First-principles data

ScZrW4 (F-43m) (-2.25% biaxial strain in the (111) plane) was studied in DFT-HSE06, where its volume equals 17.8 Å³/atom.
Within DFT-PBEsol, CuHg2InTe4 (Cm) (+2.4% biaxial strain in the (010) plane) is found to have a volume of 32.7 Å³/atom.
Within PET-MAD-S 1.6 (machine-learned potential), TaC2 (P6/mmm) (remark: doubtful: it relaxed to a cell whose proportions differ from the given one's by over 8%) is found to have a volume of 8.5 Å³/atom.
NbRu3Si4 (R3) was studied in r2SCAN+SOC, where its volume equals 13.7 Å³/atom.
Sc3AlO (Pm-3m) was studied in r2SCAN+rVV10, where its volume equals 16.6 Å³/atom.
CaPr2S3 (P-3m1) was studied in PET-OMat-S (machine-learned potential), where its volume equals 24.1 Å³/atom.
NiAuSn (I4/mmm) (-1.5% uniaxial deformation along [100]) was studied in SevenNet-0 (machine-learned potential), where its volume equals 17.8 Å³/atom.
Within vdW-DF-cx, La6InSn3 (Pmm2) is found to have a volume of 32.0 Å³/atom.
ordered AlAs0.8Sb0.2 (I-4m2) (-1% uniaxial deformation along [001]) was studied in DFT-PBEsol, where its volume equals 24.0 Å³/atom.
Within PBEsol+D3(BJ)-ATM+SOC, BaMgOPo (P63mc) is found to have a volume of 26.8 Å³/atom.
Within DFT-r2SCAN, CaMg2Bi2 (P-3m1) is found to have a volume of 30.1 Å³/atom. Measurements on it find a volume of 29.76 Å³/atom (diffraction).
ordered Zr0.5Ti0.5B2 (P6/mmm) ((2+2) SL) was studied in DFT-r2SCAN, where its volume equals 9.4 Å³/atom.
Within HSE12, Ta3B4 (Immm) is found to have a volume of 10.2 Å³/atom. In experiments on it, the volume is 10.30 Å³/atom (diffraction).
L21 MnCo2Ge (-4.5% (001) biaxial strain) was studied in DFT-PBEsol, where its volume equals 11.0 Å³/atom.
YScPdCu (F-43m) was studied in DFT-HSE06, where its volume equals 19.6 Å³/atom.
Within PET-OMat-S (machine-learned potential), VFeSb (F-43m) (+1.5% uniaxial deformation along [001]) is found to have a volume of 16.3 Å³/atom.
Mg2ZnCd3Se3Te3 (Cm) was studied in rMS-RPBEl, where its volume equals 30.8 Å³/atom.
RbRhSe2 (R-3m) was studied in WC, where its volume equals 23.5 Å³/atom.
Sc2TiO5 (Cmc21) was studied in DFT-r2SCAN, where its volume equals 12.5 Å³/atom.
Within DFT-PBEsol, Ti2Pt2SiGe (P-4m2) is found to have a volume of 16.9 Å³/atom.
Ba3NAs (P63/mmc) was studied in DFT-PBEsol, where its volume equals 29.1 Å³/atom.
Zr2Nb2SnGe (Cmcm) was studied in DFT-HSE06, where its volume equals 19.8 Å³/atom.
Sn3NO4F3 (R3) was studied in DFT (LDA), where its volume equals 15.3 Å³/atom.
monoclinic hafnium dioxide (under 4 GPa pressure) was studied in DFT-PBEsol, where its volume equals 11.0 Å³/atom. Experiment gives HfO2 (P21/c) at ambient pressure a volume of 11.53 Å³/atom (diffraction).